{"formula": "monoclinic NbMo2Mn6Si3", "sg": "C2/m, no. 12", "xc": "SevenNet-l3i5 (machine-learned potential)", "ΔEf [eV/atom]": -0.27}
{"formula": "Aurivillius-phase BaBi2Ta2O9", "sg": "I4/mmm, no. 139", "xc": "SevenNet-l3i5 (machine-learned potential)", "ΔEf [eV/atom]": -2.34}
{"formula": "tetragonal TaNb4W5", "sg": "P4/mmm, no. 123", "xc": "PET-MAD-S 1.6 (machine-learned potential)", "ΔEf [eV/atom]": -0.03}
{"formula": "monoclinic K4Te3Se", "sg": "Pm, no. 6", "xc": "GGA-PBEsol", "ΔEf [eV/atom]": -0.82}
{"formula": "triclinic C6H4F4Br2Bi2", "sg": "P-1, no. 2", "xc": "r2SCAN+D3(BJ)-ATM", "ΔEf [eV/atom]": -0.27}
{"formula": "monoclinic Ru2As3Bi", "sg": "Pm, no. 6", "xc": "HSE", "remark": "doubtful: it includes the strain energy of another functional's geometry", "ΔEf [eV/atom]": -0.39}
{"formula": "rhombohedral B2Al3N3P2", "sg": "R3m, no. 160", "xc": "MS0", "ΔEf [eV/atom]": -0.58}
{"formula": "hexagonal LaZnSb", "sg": "P63/mmc, no. 194", "xc": "GGA-PBEsol", "ΔEf [eV/atom]": -0.74}
{"formula": "orthorhombic PtAg", "sg": "Pmmn, no. 59", "xc": "DFT-LDA", "remark": "doubtful: it includes the strain energy of another functional's geometry", "ΔEf [eV/atom]": 0.00}
{"formula": "rhombohedral Ti4Ru3", "sg": "R-3, no. 148", "xc": "r²SCAN", "ΔEf [eV/atom]": -0.70}
{"formula": "chalcopyrite ZnSiP2", "xc": "optB88-vdW", "ΔEf [eV/atom]": -0.31, "experimental value": "formation enthalpy = -123.9 kJ/mol"}
{"formula": "beta-PbO2", "sg": "P42/mnm, no. 136", "xc": "DFT-LDA", "remark": "doubtful: it includes the strain energy of another functional's geometry", "ΔEf [eV/atom]": -1.15, "experimental value": "formation enthalpy = -277.4 kJ/mol (plattnerite, 298.15 K)"}
{"formula": "trigonal GeS2", "sg": "P3121, no. 152", "xc": "r2SCAN-L", "remark": "doubtful: it includes the strain energy of another functional's geometry", "ΔEf [eV/atom]": -0.31, "experimental value": "GeS2 (P21/c): formation enthalpy = -125 kJ/mol, or -0.431 eV per atom (at 298 K, by fluorine bomb calorimetry)"}
{"formula": "monoclinic Sc2In2Al3As7", "sg": "Cm, no. 8", "xc": "GGA-PBEsol", "ΔEf [eV/atom]": -0.43}
{"formula": "tetragonal MgLa2C2", "sg": "I4/mmm, no. 139", "xc": "HSE", "remark": "doubtful: it includes the strain energy of another functional's geometry", "ΔEf [eV/atom]": 0.12}
{"formula": "tetragonal HfTiCoSi2", "sg": "I-4m2, no. 119", "xc": "MACE-MPA-0 (machine-learned potential)", "ΔEf [eV/atom]": -0.38}